DFT (PBEsol) predicts that ruthenium aluminum nitride (RuAlN2) (P-4m2) has a compression modulus of 228 GPa. WC gives CsCl-type AlRh (under uniaxial strain of -1.5% in the [111] direction) a volume of 13 Å³/atom. DFT (PBEsol) predicts that TaVCO (P-6m2) has a lowest optical phonon frequency at Γ (imaginary shown as negative) of 56.80 cm-1. DFT (PBEsol) gives zinc cadmium telluride (ZnCd3Te4) (P-43m) a shear sound speed (polycrystalline) of 1.655 km s⁻¹ and a Debye temperature (elastic) of 173.1 K. PW91 predicts that Li2CN2 (I4/mmm) (3 GPa) has a volume of 11 Å³/atom. Experiment gives Li2CN2 (I4/mmm) at ambient pressure a volume of 11.78 Å³/atom (diffraction). PET-OMat-S (machine-learned potential) predicts that SnSi3 (P-4m2) (+1.5% biaxial strain in the (001) plane) has a volume of 24 Å³/atom. DFT (PBEsol) gives rock-salt RbCl (Fm-3m) a Voigt-Reuss-Hill Poisson ratio ν_VRH of 0.283, a speed of sound (longitudinal, polycrystalline) of 3.109 km s⁻¹, a shear sound speed (polycrystalline) of 1.710 km s⁻¹ and a Debye temperature (elastic) of 173.4 K. Experimentally, RbCl (Fm-3m) has a Poisson's ratio of 0.29 (cubic, 293 K, polycrystalline average calculated from single-crystal elastic data), a longitudinal speed of sound of 3.093 km/s (NaCl structure, polycrystal, derived from elastic constants and density, VRH average), a transverse speed of sound of 1.658 km/s (rock salt, 298 K, Hill average of single-crystal elastic constants, ultrasonic pulse) and a Debye temperature of 157 K (NaCl type, diffraction, from X-ray Debye-Waller factors). DFT-LDA predicts that 1T-SnSSe (+3% (0001) biaxial strain, out-of-plane dimension fixed) has an E(ε) − E(0) of 19.07 meV per atom and a mean in-plane stress (negative in compression) of 4.129 GPa.